We ran r²SCAN+D3(BJ) on HfTe5 (hafnium pentatelluride) (Cmcm, No. 63) and found that its a-axis length is 3.996 angstrom, its cell parameter along the b axis is 14.71 angstrom and its lattice parameter c is 13.69 angstrom. Measurements on HfTe5 (Cmcm) find a = 3.974, b = 14.492, c = 13.73 Å (diffraction, on the paper's own axes). When ordered W0.5Mo0.5S2 (Pmmn, No. 59) is calculated with PBE+D3(BJ), the a-axis length is 3.151 angstrom, the cell parameter along the b axis is 12.09 angstrom, the lattice parameter c is 5.459 angstrom, the ρ_calc is 6.513 g/cm^3, the average nearest-neighbor distance ⟨d_NN⟩ is 2.402 angstrom and the mean interlayer spacing ⟨d⟩ is 6.047 angstrom. When Pb substituting for Al in ScAlO3 (R3c) (25% Pb) is calculated with PBEsol, the a-axis length is 5.198 angstrom, the lattice parameter c is 13.92 angstrom, the average nearest-neighbor distance at the 6-coordinate dopant site is 2.318 angstrom and the change in cell volume per atom is 10.74 %. We ran PBEsol on P substituting for O (site 2 of 6) in MgCdZn6O8 (Cm) (1 in 16) and found that its a-axis length is 10.62 angstrom, its cell parameter along the b axis is 6.548 angstrom, its lattice parameter c is 7.855 angstrom, its average nearest-neighbor distance at the 4-coordinate dopant site is 2.350 angstrom and its change in cell volume per atom is 3.111 %. We ran PBEsol on a P_Si center (next to 2 Ge and 2 Si) in ordered Si0.5Ge0.5 (I-4m2, No. 119) (1 out of 15) and found that its a-axis length is 3.919 angstrom, its lattice parameter c is 16.56 angstrom, its average nearest-neighbor distance at the 4-coordinate dopant site is 2.376 angstrom and its change in cell volume per atom is -0.531 %. We ran PBE on α-cristobalite-like carbon dioxide and found that its a-axis length is 4.075 angstrom, its lattice parameter c is 5.659 angstrom, its ρ_calc is 3.110 g/cm^3, its average nearest-neighbor distance ⟨d_NN⟩ is 1.380 angstrom and its minimum nearest-neighbour distance is 1.380 angstrom. In experiments on CO2 (dry ice, Pa-3), the density is 1560 kg/m³. We ran PBEsol on LiBaP (P31m, No. 157) and found that its a-axis length is 7.553 angstrom and its lattice parameter c is 4.522 angstrom. We ran r2SCAN on ScTaO4 (scandium tantalate) (I-4m2, No. 119) and found that its a-axis length is 3.933 angstrom, its lattice parameter c is 10.28 angstrom, its ρ_calc is 6.057 g/cm^3, its average nearest-neighbor distance ⟨d_NN⟩ is 1.994 angstrom and its minimum nearest-neighbour distance is 1.974 angstrom. When ordered Sc0.5In0.5N (R-3m, No. 166) is calculated with r2SCAN, the a-axis length is 3.258 angstrom and the lattice parameter c is 15.66 angstrom. We ran PBEsol on a Sc_Hf center (site 2 of 2) in ordered Hf0.75Zr0.25O2 (P-42m, No. 111) (1 out of 6) and found that its a-axis length is 5.060 angstrom, its lattice parameter c is 5.099 angstrom and its change in cell volume per atom is 0.129 %. We ran PBEsol on a N_O center (site 1 of 2) in GaAlO3 (R32, No. 155) (1 out of 24) and found that its a-axis length is 4.909 angstrom, its lattice parameter c is 13.23 angstrom, its average nearest-neighbor distance at the 4-coordinate dopant site is 1.978 angstrom and its change in cell volume per atom is 0.549 %. We ran PBEsol on a (110)-oriented slab of TaC (tantalum carbide) (film thickness ~8 Å) and found that its a-axis length is 3.142 angstrom, its cell parameter along the b axis is 4.443 angstrom, its average nearest-neighbor distance ⟨d_NN⟩ is 2.142 angstrom and its geometric thickness (center to center of the outermost atoms) is 6.309 angstrom. We ran PBEsol on a two-dimensional crystal of BN (boron nitride) and found that its a-axis length is 2.505 angstrom and its geometric thickness (center to center of the outermost atoms) is 0.000 angstrom. When CsCl-type cesium auride is calculated with PBE, the a-axis length is 4.372 angstrom, the ρ_calc is 6.556 g/cm^3, the average nearest-neighbor distance ⟨d_NN⟩ is 3.786 angstrom and the minimum nearest-neighbour distance is 3.786 angstrom. In the lab, it shows a = 4.262 Å (diffraction) and a density of 7.065 g/cm³ (CsCl type). We ran PBEsol on rock-salt KCl (Fm-3m) and found that its a-axis length is 6.223 angstrom. In experiments on it, a = 6.283 Å (rock salt). When KAgO2 (Cmcm, No. 63) is calculated with r2SCAN, the a-axis length is 4.146 angstrom, the cell parameter along the b axis is 12.15 angstrom and the lattice parameter c is 5.920 angstrom.